DFT results

La2NiTiS6 (Fm-3m) by DFT-PBE => computed band gap 0.00 eV
MgSnO2 (P4mm) by HSE06@PBE => computed band gap 2.23 eV
ordered KCl0.5Br0.5 (C2/m), sheared by +2.25% between the [100] and [010] axes by DFT-PBEsol => computed band gap 4.53 eV
ordered In0.4Al0.6P (Imm2), (100)-plane biaxial strain: +2% by HSE06@PBE => computed band gap 1.83 eV
Pb2ZrTiO6 (P4/mmm), at 9 GPa by r2SCAN+rVV10 => computed band gap 1.99 eV
Sr2PtSO6 (C2/m) by HSE06@PBE => computed band gap 3.83 eV
SnPdSe4 (P2/m) by r2SCAN+rVV10 => computed band gap 0.00 eV
FeCo2Pd (P4/mmm) by DFT-PBE => computed band gap 0.00 eV
PbTiO3 (Amm2) by GW (G0W0@PBE) => computed band gap 3.97 eV
Y2ScGaAlN5 (Cm) by DFT (LDA) => computed band gap 0.83 eV
ordered GaP0.25As0.75 (Cm) by DFT (r2SCAN) => computed band gap 1.17 eV [observed: GaP0.25As0.75 (alloy, F-43m): band gap = 1.72 eV (film, photoluminescence)]
Ga (Cmce), -2.4% uniaxial strain along [010] by PW91 => computed band gap 0.00 eV [observed: unstrained Ga (Cmce): band gap = 0 eV (a metal, no gap)]
BaSrTi2O6 (P4mm) by hybrid DFT (HSE06) => computed band gap 3.27 eV [observed: Ba0.5Sr0.5TiO3 (alloy, Pm-3m): optical gap = 3.2 eV (film, spin-coated at 8000 rpm on Si(100), annealed 850 C, reflectance Tauc plot)]
L12 ScPd3 by revPBE => computed band gap 0.00 eV
Pb3ZrTi2O9 (Pmm2), (001)-plane biaxial strain: -1% by DFT-PBEsol => computed band gap 2.02 eV
Y2Li2MgSn (P-6m2) by revPBE => computed band gap 0.00 eV